- GeSi5 (P3m1), neutral Si interstitial, 24-atom cell, Ge-rich: PET-OMat-S (machine-learned potential) E_f 3.56 eV
- fluorite-type cobalt disilicide(111) surface (Fm3̄m, No. 225), 9.2 Å film: WC mean density of states in a window of roughly ±0.2 eV centred on E_F 0.647 states/eV per atom
- GeHgSe₂(100) surface (Pmn2₁, No. 31), 3.9 Å film: PET-OMAD-S (machine-learned potential) specific surface energy 0.24 J/m²
- titania(101̄1) surface (P3₁21, No. 152), 3.9 Å film: GGA-PBEsol specific surface energy 0.54 J/m²; vs measured: TiO2 (rutile, P42/mnm): mean surface energy = 2.2 J/m² (anhydrous surface)
- ordered Ga₀.₂₅Al₀.₇₅As (P3̄m1, No. 164): PET-OMAD-S (machine-learned potential) V/N 18.3 Å3/atom
- chalcopyrite copper aluminum telluride, gallium replacing aluminum (Ga_Al), 1 in 8: GGA-PBEsol substitutional energy 0.19 eV
- hexagonal Ge2Sb2Te5 (P-3m1), Pb substituting for Sb, 1 in 8: r2SCAN+rVV10 (remark: doubtful) substitutional energy -0.63 eV
- AsIn₆P₅ (C222, No. 21), neutral phosphorus vacancy (V_P) (site 1 of 3), 24-atom cell: LDA calculated energy gap between occupied and unoccupied states 0.000 eV
- AgAu₂Sn (Cmcm, No. 63): GGA-PBEsol lattice parameter a 5.895 Å, cell length b 10.25 Å, c lattice constant 4.928 Å, ρ 13.85 g/cc, ⟨d_NN⟩ 2.865 Å, minimum distance between any two atoms 2.856 Å
- B2 ZrRu (Pm-3m): r²SCAN V/N 17.3 Å3/atom; vs measured: volume = 17.21 Å³/atom (diffraction)
- GaAlAsSb (P3m1): HSEsol calculated E_g 0.00 eV
- Cu₂Ni₂Ru(001) surface (C2/m, No. 12), 12.2 Å film: SevenNet-l3i5 (machine-learned potential) specific surface energy 1.78 J/m²
- Cu₄Ni (C2/m, No. 12): LDA minimum distance between any two atoms 2.458 Å
- ordered MnS₀.₅Se₀.₅ (R3̄m, No. 166), neutral selenium vacancy (V_Se), 28-atom cell, from the pure elements: MACE-MPA-0 (machine-learned potential) E_f 2.54 eV
- BiSb3Te6 (Pm): r2SCAN+D4 (remark: doubtful: it includes the strain energy of another functional's geometry) E_form -0.16 eV atom⁻¹
- LaPt₃Si (Pmm2, No. 25): GGA-PBEsol (remark: doubtful: it relaxed to a cell whose proportions differ from the given one's by over 8%) mean density of states in a window of roughly ±0.4 eV centred on E_F 0.489 states/eV per atom
- delafossite CoO₂Pd (R3̄m, No. 166): r2SCAN+rVV10 mean density of states in a window of roughly ±0.4 eV centred on E_F 0.171 states/eV per atom
- Hf₂NbO₈W (P1, No. 1): PET-MAD-S 1.6 (machine-learned potential) incompressibility 216 GPa
- lithium chloride(112̄0) surface (P6₃mc, No. 186), 5.9 Å film: HSE06+D3(BJ) ionization potential 8.45 eV
- Al₄As₂GaP₃ (Imm2, No. 44): PET-MAD-S 1.6 (machine-learned potential) V/N 21.4 Å3/atom
- Cl₈MgMnZn₂, freestanding sheet: PBE+U total magnetic moment per atom 0.42 μB/atom
- ordered Sn₀.₅Si₀.₅O₂ (Cmmm, No. 65): RPBE calculated minimum direct band gap 1.911 eV
- MnNi2Ge2 (Cmcm), (001) surface, 5.0 Å film: GGA-PBE total magnetic moment per atom 0.63 μB/atom
- MgO₆Si₂Zn (R3, No. 146): MACE-MPA-0 (machine-learned potential) elastic stiffness coefficient c44 55.90 GPa, highest Gamma-point phonon wavenumber of the calculated cell 749.5 cm^-1, Poisson's ratio ν_H in the Hill approximation 0.285, polycrystalline longitudinal sound velocity 8.251 km/s, shear sound speed (polycrystalline) 4.523 km/s, Debye temperature from elastic constants 717.0 K